Simulation summary

r2SCAN+rVV10 predicts that Th2C15 in C2/m (without spin polarization) has a volume of 11.0 A^3/atom.
r2SCAN+U gives MnNbBO5 in C2/c a total magnetic moment per atom of 0.00 Bohr magnetons per atom.
DFT (r2SCAN) predicts that RuAsTe in P21/c has a computed electronic band gap of 0.31 eV.
DFT (r2SCAN) predicts that Mn2PaP2 in I4/mmm has a volume of 15.2 A^3/atom.
r2SCAN+rVV10 predicts that Rb2Cs3Br2Cl3 in P4/mmm has a density ρ of 4.08 g cm⁻³, an energy relative to competing phases of 15 meV per atom and a cohesive energy E_c of 3.28 eV per atom.
r2SCAN+rVV10 predicts that Ca2H3Br in R-3m has a formation energy of -0.98 eV per atom.
hybrid DFT (HSE06) predicts that BiHgK in P63/mmc has a total magnetic moment per atom of 0.00 Bohr magnetons per atom.
HSE06 with spin-orbit coupling predicts that Au3Cs3Sb2 in Cmcm has a ΔE_g (smallest vertical gap minus band gap, HSE06 with SOC) of 0.01 eV and a spin–orbit lowering of the HSE06 gap E_g of 0.01 eV.
DFT (r2SCAN) gives CsCl-type InPd a rigidity modulus of 35 GPa and a modulus of elasticity of 97 GPa.
r2SCAN+rVV10 gives MnCuF4 in I4/mcm a density ρ of 4.88 g cm⁻³, an energy relative to competing phases of -15 meV per atom and a cohesive energy E_c of 4.25 eV per atom.
hybrid DFT (HSE06) predicts that Ag2KPS4 in I-42m has a formation energy of -0.58 eV per atom.
r2SCAN+rVV10 predicts that Co2Cs8Se6I3 in P1 has a computed lowest direct bandgap of 0.67 eV.
r2SCAN+U gives V2O5 in I213 a volume of 29.1 A^3/atom. In the lab, V2O5 (Pmmn) shows a volume of 12.80 Å³/atom (292 K, diffraction).
DFT (r2SCAN) gives Ru3CaB2 in P6/mmm a volume of 13.2 A^3/atom.
DFT (PBE) predicts that IrTaSi in F-43m has a computed electronic band gap of 0.80 eV.
r2SCAN+U gives SrLa3Fe4O12 in P21/m a formation energy of -2.69 eV per atom.
HSEsol predicts that K2S3 in Cmc21 has a volume of 26.4 A^3/atom. In experiments on it, the volume is 27.08 Å³/atom (diffraction).
DFT (r2SCAN) gives WBe2B2 in I4/mmm a volume of 8.2 A^3/atom.
DFT (r2SCAN) gives Cr2CuBiO6 in Imm2 a volume of 10.5 A^3/atom.
r2SCAN+rVV10 gives HgAs2 in Pna21 a formation energy of 0.06 eV per atom.
r2SCAN+U predicts that Tc2MnCaO6 in R3 has a total magnetic moment per atom of 0.50 Bohr magnetons per atom.
hybrid DFT (HSE06) gives OsSi2 in Cmce a computed electronic band gap of 1.43 eV. Experimentally, OsSi2 (Cmce) has a band gap of 1.4 eV (approximate, from intrinsic conduction, high-temperature resistivity).
a fit to the RPA's screening (on r2SCAN's bands) gives Hg2As2PBr in C2/c an inverse screening length of 1.23 Å⁻¹.
DFT (r2SCAN) predicts that ScMn6Ge6 in Immm has a maximum local magnetic moment of 2.42 μB, a magnetisation μ_0M of 0.82 T, an absolute value of the spin polarization at E_F of 14 % and a ferromagnetic stabilization energy relative to the lowest competing magnetic order of 27.1 meV per magnetic atom. Experiment gives ScMn6Ge6 (P6/mmm) an ordered moment of 2.12 μB (for Mn, at 1.5 K, by neutron diffraction, on a powder).
DFT (PBE) predicts that D019 Al3Ti has a formation energy of -0.32 eV per atom. Measurements on Al3Ti (I4/mmm) find a formation enthalpy of -34 kcal/mol.
evGW0 predicts that ZrRb2Br6 in Fm-3m has a computed electronic band gap of 5.49 eV.
r2SCAN+rVV10 predicts that Bi2O3 in Pmn21 has a volume of 17.0 A^3/atom. Experimentally, Bi2O3 (P-421c) has a volume of 16.91 Å³/atom (diffraction).
DFT (r2SCAN) predicts that NaZrAu2Sn2 in I-42d has a total magnetic moment per atom of 0.00 Bohr magnetons per atom.
DFT (r2SCAN) predicts that CaLiBO3 in P-6 has a formation energy of -2.85 eV per atom.
DFT (r2SCAN) predicts that OsNi3Zn2O8 in R-3m has a formation energy of -1.30 eV per atom.
DFT (r2SCAN) predicts that ZnLi2O2 in P-3m1 has a volume of 8.6 A^3/atom.
r2SCAN+rVV10 predicts that TlAs in P212121 has a volume of 28.2 A^3/atom.